Computed values

calcium magnesium selenide CaMg5Se6 (space group C2/m), +1.6% (100) biaxial strain by DFT-PBEsol -> me* 0.34 m_0
Sn4As3P (space group Pm-3m) by DFT (r2SCAN) -> minimum optical phonon frequency ω_min at the Γ point (imaginary modes negative) 26.35 cm-1
strontium telluride Sr2Te3 (space group P-1) by HISS -> calculated bandgap energy 1.60 eV
AgGaCl3Br (space group P1) by DFT (r2SCAN) -> ΘD (elastic) 97.72 K
Li2BrI (space group P4/mmm) by DFT (r2SCAN) (remark: doubtful) -> orientationally averaged effective hole mass (harmonic average) 0.902 m_0
Yb-Ni-In compound YbNiIn2 (space group Cmcm), -3% strain along [010], no Poisson relaxation by DFT (r2SCAN) -> density of electronic states g(E) within roughly 0.2 eV on either side of the Fermi level 2.119 states/eV per atom, strain energy 5.988 meV/atom, uniaxial stress (+ tensile, − compressive) -3.385 GPa
Si2C3 (space group Imma) by r2SCAN+D3(BJ) -> formation energy from the elements 0.47 eV/atom
CuAu-ordered copper indium disulfide by MS2 -> formation energy from the elements -0.48 eV/atom [lab value: CuInS2 (I-42d): formation enthalpy = -221.7 kJ/mol]
La-Os-Al compound LaOsAl4 (space group Pmma) by vdW-DF (remark: doubtful: it includes the strain energy of another functional's geometry) -> formation energy from the elements -0.52 eV/atom
C5H5ClIN (space group P21/m), -0.75% uniaxial strain along [001] by r2SCAN+D3(BJ) (remark: doubtful) -> me* 2.72 m_0
LaCdPS (space group R-3m) by DFT-PBEsol -> elastic stiffness constant C33 98.19 GPa, elastic stiffness constant C44 31.68 GPa, ν_VRH 0.311, longitudinal acoustic velocity (polycrystalline average) 4.377 km s⁻¹, vt (polycrystal) 2.290 km s⁻¹, ΘD (elastic) 264.5 K
nickel zirconium oxide NiZrO3 (space group R-3) by DFT (r2SCAN) -> maximum local spin moment 1.672 μB